Simulation summary

The (0001) surface of Ni2In3 [P-3m1] (10.7 Å film) was studied in PBEsol, where its calculated band gap equals 0.00 eV.

Within PBE, BGaN4Sc2 [Aem2] is found to have a calculated band gap of 1.48 eV.

Within optB88-vdW, the (110) surface of Mo4W3 [C2/m] (8.6 Å film) is found to have a calculated band gap of 0.00 eV.

The (100) surface of orthorhombic platinum silicide [Pnma] (8.5 Å film) was studied in RPBE, where its calculated band gap equals 0.00 eV. When bulk PtSi (B31, Pnma) is measured, the band gap is 0 eV (a metal, no gap).

The (11-20) surface of ordered Mo0.5W0.5N [P-6m2] (7.1 Å film) was studied in PBEsol, where its calculated band gap equals 0.00 eV.

Within HSE06@PBE, the (10-10) surface of wurtzite zinc sulphide (6.6 Å film) is found to have a calculated band gap of 3.58 eV. Experimentally, bulk ZnS (2H, P63mc) has a band gap of 3.91 eV (2 K, gap at Gamma).

Within r2SCAN, a 2D form of 2H-SSeW (4 layers) is found to have a calculated band gap of 0.00 eV. As measured, SSeW (P3m1) has an optical gap of 1.9 eV (film, 1 layer, 0 K, photoluminescence).

Within LDA, the (100) surface of HfO4Sn [Cmmm] (10.1 Å film) is found to have a calculated band gap of 1.16 eV.

Within HSE06@PBE, the (100) surface of monoclinic GaInO3 (12.9 Å film) (remark: doubtful: differences from other cells or methods may come from unequal k-meshes, smearings or other settings) is found to have a calculated band gap of 3.16 eV. As measured, bulk GaInO3 (β-Ga2O3 type, C2/m) has a band gap of 3.3 eV (approximate).

The (10-10) surface of tantalum mononitride [P-62m] (16.5 Å film) was studied in RPBE, where its calculated band gap equals 0.00 eV. Experimentally, bulk TaN (ε, hexagonal, P-62m) has a band gap of 0 eV (a metal, no gap).

Within PBE0@PBE, the (010) surface of ordered Ge0.5Si0.5O2 [Cmmm] (15.3 Å film) is found to have a calculated band gap of 4.94 eV.

aluminum arsenide [I-4m2] was studied in PBE0@PBE, where its calculated band gap equals 2.72 eV. Experiment gives AlAs (zincblende, F-43m) a band gap of 2.15 eV (300 K, indirect, excitonic gap, photoluminescence).

Within PBEsol, MgCd5O6 [P31m] is found to have a calculated band gap of 0.17 eV.

Within PBE0@PBE, the (11-20) surface of CdMgSSe [P3m1] (6.2 Å film) is found to have a calculated band gap of 3.88 eV.

Within HSE06, the (001) surface of ordered Sn0.5Ge0.5O2 [P21/c] (10.2 Å film) is found to have a calculated band gap of 2.58 eV.

Within HSEsol, a 2D form of Cl6FeSc [R3] (1 layer) is found to have a calculated band gap of 3.07 eV.